Within PET-MAD-S 1.6 (machine-learned potential), In2N5Sc2Y in R3m is found to have a volume of 12 Å³/atom. Within RPBE+D3, AsB4N3 in P-6m2 is found to have a calculated band gap of 0.4 eV. Within RPBE, Ag2AuBi2 in Cmce ((100) in-plane biaxial strain of -2.4%) (remark: doubtful) is found to have a density of states within about 0.2 eV of the Fermi level of 0.455 states/eV per atom. Within GGA-PBEsol, delta-niobium nitride is found to have a density of states within about 0.2 eV of the Fermi level of 0.477 states/eV per atom and a mean Fermi velocity of 8.462 10⁵ m/s. AlIn3O6 in R3 (R3 configuration, 50% heteroatomic pairs) was studied in r²SCAN, where its volume equals 12 Å³/atom. Within optB88-vdW, LiScZn4Ge4 in P4mm (on the lattice of LiLaZn4Ge4) is found to have a density of states within about 0.2 eV of the Fermi level of 0.299 states/eV per atom. Ba2TiTaO6 in P4/mmm (+2.4% uniaxial strain along [001]) was studied in PET-OMat-S (machine-learned potential), where its energy relative to the unstrained cell equals 4.694 meV/atom and its uniaxial stress, positive in tension equals 4.410 GPa. Within revPBE, an ultrathin sheet of GaInSe2 is found to have a mean in-plane Young's modulus of the sheet of 50.53 N/m. Within r²SCAN, GeSiCSn in Cm (at 10 GPa) is found to have a volume of 16 Å³/atom. Within r²SCAN, C7Ge5 in Cm is found to have a density of states within about 0.4 eV of the Fermi level of 0.093 states/eV per atom. O9Pb3Ti2Zr in Pmm2 (+2% (001) biaxial strain, out-of-plane dimension fixed) was studied in GGA-PBE (remark: doubtful), where its hole mass (harmonic mean over directions) equals 0.651 m_e. Within MACE-MPA-0 (machine-learned potential), O5SnZn4 in R3m (remark: without LO-TO splitting) is found to have a top optical phonon of 560 cm-1. Within GGA-PBEsol, AuSn2 in Fm-3m is found to have a density of states within about 0.2 eV of the Fermi level of 0.531 states/eV per atom. rutile-type ruthenium dioxide (+2.4% (001) biaxial strain, out-of-plane dimension fixed) was studied in GGA-PBEsol, where its density of states within about 0.2 eV of the Fermi level equals 0.639 states/eV per atom, its energy relative to the unstrained cell equals 19.27 meV/atom and its mean in-plane stress, positive in tension equals 12.35 GPa. rhombohedral molybdenum disulfide ((0001) in-plane biaxial strain of +1.5%) was studied in SevenNet-l3i5+D3(BJ) (machine-learned potential) (remark: without LO-TO splitting), where its top optical phonon equals 452 cm-1. Measurements on unstrained MoS2 (P63/mmc) find a highest zone-centre phonon of 470 cm⁻¹ (300 K, infrared reflectivity). Gd3OSF5 in Pm was studied in PBE+U, where its largest spin moment on one atom equals 6.840 μB. Within SevenNet-0 (machine-learned potential), SnSi3O8 in C2 is found to have a volume of 17 Å³/atom. Within GGA-PBEsol, willemite-II silicon nitride is found to have a volume of 10 Å³/atom. In the lab, Si3N4 (P63/m) shows a volume of 10.39 Å³/atom (150 K, diffraction). Within GGA-PBE, Hf2N4RuSi in Pmmm is found to have an energy of formation of -0.8 eV/atom. Mg2SSe in R3m was studied in GGA-PBEsol, where its bulk modulus equals 53 GPa. Within PBE+SOC, TiNbC2 in P4/mmm (+3% biaxial strain in the (001) plane) is found to have a density of states within about 0.2 eV of the Fermi level of 0.342 states/eV per atom and a mean Fermi velocity of 6.221 10⁵ m/s. Ba2Si5Sn3Sr2 in Cm was studied in MACE-MPA-0 (machine-learned potential), where its energy of formation equals -0.4 eV/atom. Within GGA-PBEsol, CoRu in R-3m (shear strain of +1.8% between the [11-20] and [1-100] directions) (remark: not the ground state) is found to have a mean distance to the nearest neighbour of 2.538 Å, a shortest distance from Ru to its first shell of neighbours of 2.538 Å and a longest distance from Ru to its first shell of neighbours of 2.601 Å. copper(I) sulfide (Cu2S) in P43212 (ε_[110] = -0.5%, uniaxial) was studied in r²SCAN, where its lowest optical phonon at the zone centre (negative if imaginary) equals 50.99 cm⁻¹.